rev-vdW-DF2 predicts that Al2SeS (P3m1) (at 4.5 GPa) has a volume of 21.2 Å³ per atom. GGA-PBEsol gives Co5Pd3 (Pm) (+1% (100) biaxial strain) a magnetic moment of 1.20 μB per atom. GGA-PBEsol gives Ce2CuS4 (I4/mmm) a formation energy of -1.42 eV per atom. PET-OMat-S+D3(BJ) (machine-learned potential) gives 1T-hafnium disulfide (remark: without LO-TO splitting) a highest zone-center phonon of 334 cm⁻¹. Experimentally, it has a highest zone-centre phonon of 337.4 cm⁻¹ (1T, single crystal, 300 K, Raman scattering). r2SCAN meta-GGA predicts that YLuAl2O6 (P2_1/c) has a hole mass (harmonic mean over directions) of 1.254 m_e. PBE+D3(BJ) predicts that copper aluminum ditelluride (I-42d) ([110] axis strained uniaxially by +1.2%) has a calculated smallest direct gap of 0.965 eV. When unstrained CuAlTe2 (I-42d) is measured, the band gap is 2.06 eV. GGA-PBEsol predicts that RuCoSi2Sb2 (R3m) (-0.5% (0001) biaxial strain) has a lattice constant a of 4.139 Å, a lattice constant c of 20.74 Å, a density of 7.442 g/cm³, a mean distance to the nearest neighbour of 2.520 Å, a shortest distance from Co to its first shell of neighbours of 2.489 Å and a longest distance from Co to its first shell of neighbours of 2.559 Å. GGA-PBEsol gives B2 TiRu (Pm-3m) a lattice constant a of 3.045 Å, a density of 8.763 g/cm³, a mean distance to the nearest neighbour of 2.637 Å, a shortest distance from Ru to its first shell of neighbours of 2.637 Å and a longest distance from Ru to its first shell of neighbours of 2.637 Å. As measured, TiRu (Pm-3m) has a = 3.06 Å (CsCl type).